Simulation summary

[MACE-MPA-0 (machine-learned potential)] AuZnBa4 (P4/mmm): shear modulus (VRH average) = 7.99 GPa, Young's modulus E in the Hill approximation = 21.34 GPa, stiffness matrix element C11 = 30.97 GPa, stiffness matrix element C12 = 22.73 GPa, stiffness matrix element C13 = 11.13 GPa, stiffness matrix element C33 = 43.63 GPa
[WC] CdNaKSe2 (I-4m2), in the unit cell of KNaCdTe2: calculated band gap E_g = 0.92 eV
[r2SCAN+rVV10] Ta2Pb3O8 (R-3m): formation enthalpy = -2.19 eV per atom
[r2SCAN+D3(BJ)-ATM] MgSr2TeO6 (C2/m): mean electronic dielectric constant ε_∞ = 3.457, static refractive index n(0) averaged over directions = 1.859
[EAM (force field)] Fe2Co2PtNi (P4/mmm): shear modulus (VRH average) = 66.03 GPa, Young's modulus E in the Hill approximation = 177.8 GPa, stiffness matrix element C11 = 229.1 GPa, stiffness matrix element C12 = 184.2 GPa, stiffness matrix element C13 = 172.5 GPa, stiffness matrix element C33 = 225.9 GPa
[LDA (VWN)] cubic double perovskite WZnBa2O6: calculated band gap E_g = 3.08 eV
[r2SCAN meta-GGA] CdAgCsSe2 (Cmme): crystal density = 5.392 g/cm^3, mean nearest-neighbor separation = 2.776 angstrom, lattice constant a = 6.554 angstrom, unit-cell edge length b = 14.73 angstrom, lattice constant c = 6.522 angstrom, average distance between Ag and its 2 nearest neighbours = 2.481 angstrom
[PET-OMAD-S (machine-learned potential)] AlTlPAs (R3m): stiffness matrix element C44 = 24.65 GPa, ν_H = 0.291, polycrystalline longitudinal sound velocity = 4.215 km s⁻¹, S-wave velocity of the polycrystalline material = 2.288 km s⁻¹, elastic Debye temperature θ_D = 260.2 K
[r2SCAN meta-GGA] Co2GeS4 (I-42m): formation enthalpy = -0.50 eV per atom
[r2SCAN+D3(BJ)] GaBr2I (P-1), under 2 GPa: softest optical mode frequency at q = 0 (negative if unstable) = 39.74 cm^-1
[DFT (PBEsol)] NiBa2TeO6 (Fm-3m) (remark: not the ground state): largest single-site spin moment (m_max) = 1.568 Bohr magnetons
[rVV10] GaAgSSe (C2/m): DOS near E_F (about ±0.2 eV) = 0.656 states/eV per atom, shear modulus (VRH average) = 6.62 GPa, Young's modulus E in the Hill approximation = 18.31 GPa, ν_H = 0.383
[r2SCAN meta-GGA] delta′-NbN, under 2.5 GPa: DOS near E_F (about ±0.2 eV) = 0.178 states/eV per atom, ⟨v_F⟩ = 4.624 10⁵ m/s, shear modulus (VRH average) = 218.6 GPa, Young's modulus E in the Hill approximation = 541.5 GPa, stiffness matrix element C11 = 636.2 GPa, stiffness matrix element C12 = 231.0 GPa [experimental value: NbN (hexagonal epsilon-NbN, P63/mmc) at ambient pressure: shear modulus = 200.5 GPa (ceramic, 300 K, ultrasonic interferometry); NbN (hexagonal) at ambient pressure: Young's modulus = 480 GPa]
[r2SCAN meta-GGA] ordered Cd0.5Hg0.5S (Pmn2_1), in the unit cell of CdHgSe2: calculated band gap E_g = 0.35 eV
[DFT (PBEsol)] HgCdMgTe3 (Imm2): lattice constant a = 4.592 angstrom, unit-cell edge length b = 4.593 angstrom, lattice constant c = 19.34 angstrom, crystal density = 5.863 g/cm^3, mean nearest-neighbor separation = 2.799 angstrom, average distance between Te and its 4 nearest neighbours = 2.805 angstrom
[HSE06 hybrid DFT] RbCaSbI6 (P312), +0.75% biaxial strain in the (0001) plane: ε_zz (z normal to the (0001) plane) = -1.128 %
[DFT (PBEsol)] Ag2KFrTe2 (P-3m1) (remark: without LO-TO splitting): highest phonon wavenumber at q = 0 (without LO–TO splitting) = 142 cm^-1
[RPA@PBEsol] Al2Cr (P6/mmm) (remark: doubtful: it includes the strain energy of another functional's geometry): formation enthalpy = 0.03 eV per atom
[GLLB-SC] ordered Sc0.25Al0.75N (P3m1), -3% equibiaxial strain in (0001): calculated band gap E_g = 5.12 eV
[TPSS] Pt2Mn (Immm) (remark: not the ground state; doubtful: it includes the strain energy of another functional's geometry): formation enthalpy = -0.27 eV per atom
[DFT (PBEsol)] TiVSi (P4/nmm): DOS near E_F (about ±0.2 eV) = 0.763 states/eV per atom, shear modulus (VRH average) = 55.14 GPa, Young's modulus E in the Hill approximation = 148.5 GPa, stiffness matrix element C11 = 195.6 GPa, stiffness matrix element C12 = 172.7 GPa, stiffness matrix element C13 = 93.35 GPa
[r2SCAN meta-GGA] Nb5Si (Cmmm): DOS near E_F (about ±0.2 eV) = 0.745 states/eV per atom
[DFT (PBEsol)] Pt2CoMo (Cmcm): formation enthalpy = -0.21 eV per atom
[DFT (PBEsol)] Ga7PSb6 (I-4m2): formation enthalpy = -0.13 eV per atom